Computed values

MgTi<sub>3</sub>N in #221 by r2SCAN meta-GGA => crystallographic density D<sub>x</sub> 4.14 g/cc, signed distance to the hull of all other phases (positive above) 97 meV atom⁻¹, atomization energy per atom 4.89 eV atom⁻¹, Fermi-level density of states 0.59 per eV per atom
LiN in #123 by r2SCAN meta-GGA => crystallographic density D<sub>x</sub> 1.64 g/cc, signed distance to the hull of all other phases (positive above) 59 meV atom⁻¹, atomization energy per atom 3.51 eV atom⁻¹, Fermi-level density of states 0.19 per eV per atom
YHCl<sub>2</sub> in #194 by rev-vdW-DF2 => exfoliation energy per unit area 13.1 meV/Å^2
Li<sub>4</sub>SeO<sub>5</sub> in #15 by HSE06 hybrid DFT => formation energy per atom -1.65 eV atom⁻¹
Cu<sub>3</sub>VTe<sub>2</sub>Se<sub>2</sub> in #35 by HSE06 hybrid DFT => calculated direct band gap 1.56 eV
Cs<sub>2</sub>RbCaF<sub>5</sub> in #25, compare: mixture by RPBE => volume V from the Hammer–Hansen–Nørskov functional (RPBE) 25.30 Å³ per atom, formation energy computed using the RPBE functional -2.989 eV atom⁻¹
P<sub>8</sub>S<sub>19</sub> in #146 by r2SCAN+D4 => calculated energy band gap 1.85 eV
orthorhombic PdS<sub>2</sub> in #61 by r2SCAN+rVV10 => formation energy per atom -0.34 eV atom⁻¹; vs expt.: formation enthalpy -19 kcal/mol
PbF2 in Fm-3m by r2SCAN+rVV10 => volume per atom 17.1 Å³ per atom; vs expt.: volume 18.02 Å³/atom (diffraction)
KNaNi<sub>2</sub>F<sub>6</sub> in #63 by r2SCAN meta-GGA => calculated direct band gap 3.30 eV
chalcopyrite CdGeP<sub>2</sub> by r2SCANh => calculated direct band gap 1.79 eV, crystallographic density D<sub>x</sub> 4.59 g/cc, signed distance to the hull of all other phases (positive above) -19 meV atom⁻¹; vs expt.: band gap 1.8 eV (0 K), density 4.618 g/cm³ (chalcopyrite, X-ray)
Ag<sub>2</sub>SnSe<sub>3</sub> in #9 by r2SCAN+rVV10 => formation energy per atom -0.27 eV atom⁻¹
Li2AlCrO4 in P2/c by r2SCAN+U => magnetization M 0.00 μB/atom
CsCdAlSe<sub>3</sub> in #20 by r2SCAN meta-GGA => magnetization M 0.00 μB/atom
TcMnAs in #189, transition: Curie by r2SCAN linear response => Curie-Weiss temperature from linear response 799 K, energy width of the spin-wave dispersion from a linear-response (LR) calculation 154 meV
BaZn(OH)4 in P4bm by r2SCAN+rVV10 => formation energy per atom -1.62 eV atom⁻¹